DFT results

CdTaNbO6 (space group Cm) / MACE-MPA-0 (machine-learned potential) / atomic volume: 13.9 Å^3/atom
C₂Hf₂NZr (space group P3m1) / DFT-r2SCAN / atomic volume: 12.4 Å^3/atom
Bi₄GeSe₈Sn (space group Cm) / PET-MAD-S 1.6+D3(BJ) (machine-learned potential) / atomic volume: 27.8 Å^3/atom
Cl₃FeK (space group C2/m) / DFT-PBEsol / atomic volume: 26.5 Å^3/atom [lab value: Cl3FeK (Pnma): volume = 23.70 Å³/atom (diffraction)]
CdHg₃Te₅Zn (space group Imm2) / Stillinger-Weber (force field) / atomic volume: 32.6 Å^3/atom
Cu₃NbO₈Ta (space group P1) / SevenNet-0 (machine-learned potential) (remark: not the ground state) / atomic volume: 12.2 Å^3/atom
Mn₂PuSi₂ (space group I4/mmm) / DFT (LDA) / atomic volume: 14.5 Å^3/atom
Co₃Ga₂Ge₂ (space group C2/m) / PET-OMat-S (machine-learned potential) / atomic volume: 13.4 Å^3/atom
CdI2-type HfS₂ / r2SCAN+D3(BJ) / atomic volume: 22.3 Å^3/atom
Hf2Pd3In (space group P-3m1) / DFT-r2SCAN / atomic volume: 17.9 Å^3/atom
Al₅Co₂Ir₂Pt (space group Cm) / MACE-MPA-0 (machine-learned potential) (remark: doubtful) / atomic volume: 13.2 Å^3/atom
AsTeV (space group Immm) / PET-OMat-S (machine-learned potential) / atomic volume: 19.0 Å^3/atom
Cs2IrFCl5 (space group I4mm) / SevenNet-0 (machine-learned potential) / atomic volume: 31.4 Å^3/atom
BaBiLi (space group P4/nmm) / SevenNet-0 (machine-learned potential) / atomic volume: 32.4 Å^3/atom
SrMgAu2Ge2 (space group P-3m1) / DFT-r2SCAN / atomic volume: 21.2 Å^3/atom
HgIr₂Mo (space group P4/mmm) / DFT (LDA) / atomic volume: 15.1 Å^3/atom
Bi₂Ca₄O₂Sr (space group Pmm2) / DFT-r2SCAN / atomic volume: 25.2 Å^3/atom
Al₄NP₃ (space group Pm-3m) / DFT-PBEsol / atomic volume: 14.3 Å^3/atom
AlO₄Os (space group P2₁/c) / DFT-r2SCAN / atomic volume: 9.9 Å^3/atom
Al₆Ni₂Pt₃Rh (space group I4mm) / SevenNet-0 (machine-learned potential) / atomic volume: 13.8 Å^3/atom
Cd₆HgSe₂Te₈Zn₃ (space group Pm) / DFT-PBEsol / atomic volume: 31.0 Å^3/atom
CrRh (space group P4/mmm) / DFT-PBEsol / atomic volume: 12.4 Å^3/atom
Mn2Rh3Si (space group Cmmm) / DFT-PBEsol / atomic volume: 13.2 Å^3/atom
Ge₄Pd₂Sr₃ (space group C2/m) / DFT-r2SCAN / atomic volume: 24.6 Å^3/atom
Au₂BaOSr₃ (space group Immm) / DFT-PBEsol / atomic volume: 29.2 Å^3/atom
Ca8PtIn2 (space group C2/m) / DFT-r2SCAN / atomic volume: 31.5 Å^3/atom
Nb6Zn2MgIn3 (space group I4mm) / PET-OMat-S (machine-learned potential) / atomic volume: 18.5 Å^3/atom
Ge₆Ni₆V (space group P6/mmm) / DFT-PBEsol / atomic volume: 12.7 Å^3/atom
UMoN4 (space group P4/mmm) / OFR2 / atomic volume: 10.9 Å^3/atom
InPb₃Ru₂ (space group Fmmm) / DFT-r2SCAN / atomic volume: 23.3 Å^3/atom
Co₂Li₉MgO₃ (space group P-3m1) / PET-OMat-S (machine-learned potential) / atomic volume: 12.7 Å^3/atom
Br₂KLi (space group Cmcm) / DFT-PBEsol / atomic volume: 28.8 Å^3/atom